Hf3TiSi4 [Cmmm] by DFT-PBEsol -> volume per atom 18 Å³ per atom
tetragonal Al$_{2}$Ni [I4/mmm, no. 139] by WC -> calculated band gap 0.0 eV
Ga3As2Sb [P3m1], +6.75% shear strain between [11-20] and [1-100] by DFT-PBE -> calculated band gap 0.0 eV
orthorhombic GaSbSrZr [Amm2, no. 38] by RPBE -> density of electronic states g(E) within roughly 0.2 eV on either side of the Fermi level 0.641 states/eV per atom, average Fermi velocity 3.459 10⁵ m/s
tetragonal La$_{2}$NiO$_{10}$Ti$_{3}$ [I$\bar{4}$m2, no. 119], +3% biaxial strain in the (110) plane, other dimensions held by DFT-PBEsol -> density of electronic states g(E) within roughly 0.4 eV on either side of the Fermi level 0.222 states/eV per atom, elastic strain energy 20.59 meV atom⁻¹, avg. in-plane stress (+ = tension) 9.340 GPa
Bi$_{2}$S$_{3}$, 2D sheet by DFT-PBEsol -> CBM effective mass 0.14 mₑ
GeCdZnO3 [P3m1] by DFT-PBEsol -> volume per atom 14 Å³ per atom
cubic Ag$_{2}$GaLi [Fm$\bar{3}$m, no. 225] by r2SCAN+D3(BJ) -> density of electronic states g(E) within roughly 0.2 eV on either side of the Fermi level 0.254 states/eV per atom, average Fermi velocity 12.92 10⁵ m/s
rhombohedral N$_{2}$TiZr [R$\bar{3}$m, no. 166], -1% biaxial strain in the (0001) plane by LAK -> density of electronic states g(E) within roughly 0.2 eV on either side of the Fermi level 0.356 states/eV per atom
hexagonal Au$_{5}$Na [P6/mmm, no. 191] by DFT-PBEsol -> density of electronic states g(E) within roughly 0.2 eV on either side of the Fermi level 0.202 states/eV per atom
trigonal Ba$_{2}$O$_{3}$Sr [P$\bar{3}$m1, no. 164], at 2 GPa by HSE06@PBE -> calculated direct gap E$_{g}$,dir 3.900 eV
rhombohedral MgO$_{3}$Si [R3c, no. 161] by rigid-ion Morse (force field) -> volume per atom 9 Å³ per atom; vs measured: MgO3Si (Pbca): volume = 10.40 Å³/atom (diffraction)